Computed values

orthorhombic zirconium cobalt trihydride (#63) / r²SCAN / density ρ 6.37 g/cm³ / ΔE vs. competing phases -62 meV atom⁻¹ / energy of cohesion 3.93 eV per atom / density of states at the Fermi energy 0.20 per eV per atom; vs experiment: density = 6.5 g/cm³
tetragonal Pa2CN (#123) / GGA-PBEsol / electrical resistivity of a square nanowire 8 nm wide at 300 K 19.4 micro-ohm cm
rhombohedral barium metatitanate / r2SCAN+rVV10 / net magnetic moment μ 0.00 μB per atom
tetragonal SrCu2O2 (#141), gap: HSE06, wavelength: 589, thickness: 500 / r2SCAN with independent particles and HSE06's gap, at long wavelengths / zero-frequency IPA refractive index n(0) 2.23 / independent-particle birefringence Δn in the long-wavelength limit 0.051
monoclinic potassium metaphosphate (#14), gap: HSE06, wavelength: 589, thickness: 500 / r2SCAN with independent particles and HSE06's gap, at 589 nm / n at 589 nm (for ħω < direct E_g) 1.54 / birefringence Δn at 589 nm for a photon energy below the direct gap 0.022
tetragonal mercury indium selenide (#121) / HSE / theoretical direct band gap 1.37 eV; vs experiment: HgIn2Se4 (I-4): band gap = 1.58 eV (experimental column of Table 2)
orthorhombic ScMo2C3 (#71) / r²SCAN / density ρ 7.03 g/cm³ / energy of cohesion 6.61 eV per atom / density of states at the Fermi energy 0.444 per eV per atom
orthorhombic nitryl chloride (#63) / optB86b-vdW / net magnetic moment μ 0.00 μB per atom
K4PdH4Te (I4/mmm) / r²SCAN / E_f -0.57 eV per atom
trigonal ThNi5H (#156) / r²SCAN / mean atomic volume 12.3 A^3/atom
monoclinic TlGeI2Br (#8) / r2SCAN+rVV10 / density ρ 5.27 g/cm³ / ΔE vs. competing phases 60 meV atom⁻¹ / energy of cohesion 2.67 eV per atom
orthorhombic Hf2GeN2I4 (#38) / r2SCAN+D4 / min. optical phonon freq. (Γ point) -63 cm^-1 / frequency of the highest optical mode at the Γ point (LO–TO splitting included) 656 cm^-1
tetragonal ZrZnIn2 (#123) / GGA-PBEsol / ρ_ph(300 K) along the most conductive axis 8.31 micro-ohm cm / maximum-to-minimum directional resistivity ratio 1.03 / phonon contribution to the electrical resistivity at 77 K (Ziman formula) 1.41 micro-ohm cm / relative temperature coefficient of the electron-phonon resistivity, d(ln ρ)/dT, at 300 K 0.356 % per K / Drude scattering time τ at 300 K 20.9 fs / plasma frequency (PBEsol) 5.27 eV
trigonal Na2Ca2N (#164) / optB86b-vdW / E_f -0.54 eV per atom
trigonal Li3Lu(BO3)2 (#147) / r²SCAN / theoretical direct band gap 5.82 eV
ZrO(OH)2·6H2O (P2/m) / r2SCAN+rVV10 / mean atomic volume 8.7 A^3/atom
TeSeO4 (Ima2) / r2SCAN with independent particles and HSE06's gap, at 589 nm / birefringence Δn at 589 nm for a photon energy below the direct gap 0.326 / n at 589 nm (for ħω < direct E_g) 2.14
ZnSnTe5 (I-4) / r2SCAN+rVV10 / mean atomic volume 32.8 A^3/atom
hexagonal Hf3Hg2B4 (#187) / r2SCAN+rVV10, from the optical spectrum / free-carrier plasma frequency ω_p 3.23 eV
rhombohedral K3TbCl6 (#146) / r²SCAN / density ρ 2.47 g/cm³ / ΔE vs. competing phases 20 meV atom⁻¹
orthorhombic ThVB4 (#65) / r²SCAN / mean atomic volume 11.0 A^3/atom
CaZnAl (Pnma) / r²SCAN / integrated solar absorptance A_sol of an optically flat surface 39 % / plasmonic quality factor −ε_1/ε_2 at 350 nm 0.69 / reflectivity R(λ = 350 nm) 59 % / T_vis (daylight, 10 nm thick film) 20 % / polarised reflectance contrast ΔR at 350 nm 12 points / ratio of the second-largest to the largest principal plasma energy 0.75
hexagonal calcium fluoride hydride (#189) / r²SCAN / E_f -2.41 eV per atom
tetragonal LuBi2O4Cl (#123) / r2SCAN+rVV10 / net magnetic moment μ 0.00 μB per atom